Computed values

Q: What does r2SCAN give for Li3MgIn4 in P-4m2?
A: The formation energy per atom is -0.25 eV per atom.

Q: What does r2SCAN give for Mg3HgAu2 in P4/mmm (using the Mg3IrAu2 cell parameters)?
A: The average distance from each atom to its closest neighbor is 2.755 Å and the mean distance between the mercury site and the 8 closest atoms is 2.868 Å.

Task: estimate the HSE06+D3 result for Zr4N4BrClI2 in Ama2.
Answer: crystallographic density Dx 4.710 g/cc, average distance from each atom to its closest neighbor 2.361 Å, lattice parameter a 7.277 Å, unit-cell parameter b 8.171 Å and c lattice constant 18.74 Å

Q: What does MACE-MPA-0 (machine-learned potential) give for Rb2KAs in P63/mmc?
A: The stiffness matrix element C44 is 5.99 GPa, the Poisson's ratio from the Hill-averaged bulk and shear moduli is 0.289, the isotropic aggregate VP is 2.852 km/s, the vt (polycrystal) is 1.553 km/s and the Debye temperature (elastic) is 149.1 K.

Task: estimate the PBEsol result for Cs2AgBiBr6 double perovskite (biaxially strained by +2.4% in the (001) plane).
Answer: one-third of the trace of the high-frequency dielectric tensor 5.278, zero-frequency electronic refractive index (directional average) 2.297 and optical birefringence (extraordinary minus ordinary) 0.072

Task: estimate the r2SCAN+D4 result for Li4CdN2 in C2/m.
Answer: absorption edge at α = 10 μm⁻¹ 2.258 eV, R at 589 nm 28.14 %, n at 589 nm 3.241, extinction coefficient k at 589 nm 0.234, n at 193 nm 1.378 and extinction coefficient k at 193 nm 1.111

Q: What does MACE-MPA-0 (machine-learned potential) give for NbMoCu2Al4 in C2?
A: The V/N is 14.8 Å³ per atom.

Q: What does r2SCAN give for BaMgAsO4F in C2/c?
A: The V/N is 14.1 Å³ per atom.

Q: What does LDA give for Tl2Te5 in C2/c (remark: doubtful: it includes the strain energy of another functional's geometry)?
A: The formation energy per atom is 0.03 eV per atom.

Task: estimate the mTASK result for Na2SrSe2 in P-3m1 (biaxially strained by +2% in the (11-20) plane) (remark: doubtful).
Answer: electron band mass 0.69 m₀

Task: estimate the PBEsol result for A-type Y2O3.
Answer: incompressibility 151 GPa
In the lab, Y2O3 (C-type cubic bixbyite, Ia-3) shows a bulk modulus of 147 GPa (powder, high-pressure XRD).

Task: estimate the HSE06 result for Pb3HgZnS5 in R3m.
Answer: theoretical minimum vertical band gap 1.747 eV